kesterite-type SnZnCu2S4 by the study of doping limits (r²SCAN, against HSE06's band edges) -> upper limit of the Fermi level under n-type doping, measured down from the CBM 0.47 eV, lowest Fermi level attainable by p-type doping, referenced to the VBM 0.21 eV
Sn2Mg2As3P (C2), Ag interstitial defect (Ag_i) by r²SCAN -> relaxation volume Ω_rel of an interstitial silver atom 23.1 Å3, ΔM_tot of the cell on adding one Ag atom 0.00 μ_B
Cs2Ag12Te7 (cesium silver telluride) (P-3) by r²SCAN+rVV10 -> magnetic moment 0.00 μB per atom
RbYTe2 (rubidium yttrium telluride) (P6_3/mmc) by the study of doping limits (r²SCAN+rVV10, against HSE06's band edges) -> upper limit of the Fermi level under n-type doping, measured down from the CBM -0.98 eV, lowest Fermi level attainable by p-type doping, referenced to the VBM -0.59 eV, larger of the n-type and p-type doping limits -0.59 eV
BaGdO3 (R-3c), (11-20) surface by RPBE -> adsorption energy of atomic oxygen at the GGA-RPBE level 2.04 eV
NaAg3O2 (sodium silver oxide) (Ibam) by r²SCAN -> volume per atom 15.8 Å3/atom [measured: volume 16.00 Å³/atom (diffraction)]
NbCrSi (niobium chromium silicide) (P-62m) by PBEsol -> crystal density 7.00 g/cc, formation energy with respect to competing phases 31 meV/atom, DOS(E_F) 0.55 per eV per atom [measured: density 6.6 g/cm³ (Fe2P type, direct density measurement)]
Ga3AsSe3 (Cm) by r²SCAN+rVV10 -> formation energy per atom -0.61 eV/atom
ordered In0.75Al0.25N (Cm) by r²SCANh -> calculated smallest valence-to-conduction band separation at the same k-point 1.37 eV, crystal density 6.31 g/cc, formation energy with respect to competing phases 70 meV/atom
Zn3AsO7B (Pna2_1) by r²SCAN -> magnetic moment 0.00 μB per atom
Pd4Au3Bi intermetallic (I4/mmm) by r²SCAN -> formation energy per atom -0.16 eV/atom
ZrNb3C4 (Cmmm) by r²SCAN -> magnetic moment 0.00 μB per atom
Hf2Mn3Ir (R-3m) by r²SCAN (remark: the magnetic order is undecided) -> maximum local magnetic moment 3.09 μ_B, saturation magnetization 0.00 T, unsigned degree of spin polarisation at E_F 0.00 %, energy of the lowest non-ferromagnetic order relative to the ferromagnetic state -55 meV per magnetic atom
Sr2Hf7O16 (strontium hafnium oxide) (R-3) by PBE0, of the electrons alone, at long wavelengths -> refractive index 1.996, refractive index anisotropy (Δn) 0.024
Mg3Ni4Si4 (magnesium nickel silicide) (Immm) by r²SCAN -> shear modulus μ 58 GPa, E-modulus 152 GPa
Mg16OS15 (I-43m) by r²SCANh -> calculated band gap 4.25 eV